First-principles data

Calculations on NbPd2 [Immm] with PET-OMat-S (machine-learned potential) yield a volume of 16 Å^3/atom.
With hybrid DFT (HSE06), we obtain for Zr2Co2Ni [Immm] (remark: doubtful: it relaxed to a cell whose proportions differ from the given one's by over 8%) a lowest Γ-point phonon frequency excluding acoustic modes (imaginary reported as negative) of 118.2 cm⁻¹.
Calculations on MgTiNi4 [F-43m] with hybrid DFT (HSE06) yield a near-Fermi-level density of states (DOS, window half-width ≈ 0.2 eV) of 0.494 states/eV per atom.
Calculations on CaCdAg4 [F-43m] with DFT (PBEsol) (remark: without LO-TO splitting) yield a highest Γ-point phonon frequency of 239 cm⁻¹.
With DFT (r2SCAN), we obtain for Y3LuCo4 [Cm] a formation energy per atom of -0.1 eV atom⁻¹.
Calculations on ZrWCoSi2 [I-4m2] with SevenNet-l3i5 (machine-learned potential) yield a K0 of 182 GPa.
With BEEF-vdW, we obtain for Zn2Ga2S5 [P-3m1] a volume of 21 Å^3/atom.
Calculations on NiCuIn4 [P4/mmm] (on the lattice of NiAgIn4) with DFT (r2SCAN) yield a near-Fermi-level density of states (DOS, window half-width ≈ 0.2 eV) of 0.386 states/eV per atom.
Calculations on NaCd2GaSe4 [I-4] with DFT (r2SCAN) yield a volume of 28 Å^3/atom.
With r2SCAN+SOC, we obtain for LuPd2Sn [Fm-3m] a volume of 18 Å^3/atom. In experiments on LuPd2Sn (Fm-3m), the volume is 18.34 Å³/atom (diffraction).
Calculations on AgCN [R3m] with PET-MAD-S 1.6+D3(BJ) (machine-learned potential) (remark: doubtful: it relaxed to a cell whose proportions differ from the given one's by over 8%) yield a lowest Γ-point phonon frequency excluding acoustic modes (imaginary reported as negative) of 143.3 cm⁻¹.
With PET-OMAD-S (machine-learned potential), we obtain for ordered Mg0.2Cd0.8Se [R3m] (+2.4% biaxial strain in the (0001) plane) a volume of 28 Å^3/atom.
With TASK, we obtain for Hg3Zn4Te7 [I-4m2] a reciprocal of the direction-averaged inverse hole effective mass of 0.177 m_0.
Calculations on AgCu2Sn2 [P-6m2] with DFT (r2SCAN) yield a near-Fermi-level density of states (DOS, window half-width ≈ 0.2 eV) of 0.352 states/eV per atom, a ħω_p (directional average) of 6.663 eV, an ab-plane unscreened plasma frequency of 6.875 eV, a Drude plasma frequency for light polarized along c of 6.218 eV, a direction-averaged ρλ of 11.10 10⁻¹⁶ Ω m² and a resistivity–mean free path product in the basal plane of 10.83 10⁻¹⁶ Ω m².
With hybrid DFT (HSE06), we obtain for ScSbSe [P4/nmm] (+4.5% uniaxial strain along [001]) (remark: without LO-TO splitting) a highest Γ-point phonon frequency of 259 cm⁻¹.
With DFT (PBEsol), we obtain for 2-MnP4 (+1% biaxial strain in the (010) plane) a volume of 14 Å^3/atom. Experiment gives unstrained MnP4 (P-1) a volume of 14.61 Å³/atom (diffraction).
With DFT (r2SCAN), we obtain for LiNbO3-type ZnGeO3 [R3c] a max. Γ phonon freq. (computed cell) of 750.9 cm⁻¹.
Calculations on LiAgZnIn [F-43m] with hybrid DFT (HSE06) yield a computed energy band gap of 0.0 eV.
With PET-OMAD-S (machine-learned potential), we obtain for ordered Ga0.75Al0.25As0.25Sb0.75 [P3m1] a K0 of 52 GPa.
With hybrid DFT (HSE06), we obtain for ordered Zn0.25Mg0.75S0.75Se0.25 [R3m] (on the lattice of CdMg3S3Se) a computed direct gap Eg,dir of 3.073 eV.
With hybrid DFT (HSE06), we obtain for Ga4AlBN6 [R3] (at 6 GPa) an a-axis length of 5.268 angstrom, a cell parameter along the c axis of 14.79 angstrom, a density ρ of 5.616 g/cm^3, an average distance from each atom to its closest neighbor of 1.764 angstrom, a minimum first-shell distance around Ga of 1.862 angstrom and a largest Ga–ligand distance in the first coordination shell of 1.967 angstrom.
With DFT (PBEsol), we obtain for MgPtIn [F-43m] a Debye temperature from elastic constants of 200.5 K.
Calculations on Sc6WO12 [R-3] with hybrid DFT (HSE06) yield a computed energy band gap of 4.7 eV.
With MS2, we obtain for L12 TiRh3 (+3% uniaxial strain along [111]) a near-Fermi-level density of states (DOS, window half-width ≈ 0.2 eV) of 0.799 states/eV per atom and a mean Fermi speed of 4.309 10⁵ m/s.